{"formula": "HfZrO4", "sg": "P21/m", "case": "+0.8% biaxial strain in the (001) plane", "xc": "PBEsol", "a [Å]": 5.195, "lattice constant b [Å]": 3.599, "lattice parameter c [Å]": 7.093, "ρ [g/cm³]": 8.358, "avg. NN distance r_NN [Å]": 2.060, "minimum distance from Zr to its nearest neighbors [Å]": 2.062}
{"formula": "BaTiO3", "sg": "Amm2", "case": "+3% uniaxial strain along [010]", "measured": "BaTiO3 (Amm2): a = 3.983, b = 5.675, c = 5.695 Å (diffraction, on the paper's own axes); unstrained BaTiO3 (P4mm): density 6.017 g/cm³", "xc": "PBEsol", "a [Å]": 3.914, "lattice constant b [Å]": 5.855, "lattice parameter c [Å]": 5.740, "ρ [g/cm³]": 5.887, "avg. NN distance r_NN [Å]": 2.054, "minimum distance from O to its nearest neighbors [Å]": 1.853}
{"formula": "coloradoite (HgTe)", "measured": "a = 6.45 Å (cF8), density 8.08 g/cm³ (single crystal, 298 K)", "xc": "PBE", "a [Å]": 6.666, "ρ [g/cm³]": 7.358, "avg. NN distance r_NN [Å]": 2.887}
{"formula": "Al4P2AsSb", "sg": "Pmm2, No. 25", "case": "under 1.5 GPa pressure", "xc": "PBE", "a [Å]": 4.027, "lattice constant b [Å]": 8.068, "lattice parameter c [Å]": 5.693, "ρ [g/cm³]": 3.291, "avg. NN distance r_NN [Å]": 2.436, "minimum distance from Al to its nearest neighbors [Å]": 2.407}
{"formula": "NiSe", "sg": "P4_2/mmc, No. 131", "case": "-1.5% [001] uniaxial strain", "measured": "unstrained NiSe (mäkinenite (γ), R3m): density 7.22 g/cm³ (calculated from X-ray cell)", "xc": "r²SCAN", "a [Å]": 3.517, "lattice parameter c [Å]": 5.978, "ρ [g/cm³]": 6.182, "avg. NN distance r_NN [Å]": 2.308, "minimum distance from Ni to its nearest neighbors [Å]": 2.308, "maximum distance from Ni to its first-shell neighbors [Å]": 2.308}
{"formula": "TiSiO4", "sg": "C2", "case": "+1.5% biaxial strain in the (001) plane", "xc": "PBE", "a [Å]": 5.728, "lattice constant b [Å]": 9.922, "lattice parameter c [Å]": 9.020, "ρ [g/cm³]": 1.813, "avg. NN distance r_NN [Å]": 1.685, "minimum distance from Ti to its nearest neighbors [Å]": 1.812}
{"formula": "BaSrHf2O6", "sg": "P4/mmm", "case": "at 12 GPa", "xc": "LDA", "a [Å]": 4.018, "lattice parameter c [Å]": 8.034, "ρ [g/cm³]": 8.680, "avg. NN distance r_NN [Å]": 2.166, "mean Hf-site bond distance (CN = 6) [Å]": 2.009}
{"formula": "HfZrGe2O8", "sg": "I-4", "case": "-2.25% biaxial strain in the (001) plane", "xc": "PBE", "a [Å]": 4.801, "lattice parameter c [Å]": 10.87, "ρ [g/cm³]": 7.198, "avg. NN distance r_NN [Å]": 1.841, "minimum distance from O to its nearest neighbors [Å]": 1.787, "maximum distance from O to its first-shell neighbors [Å]": 1.789}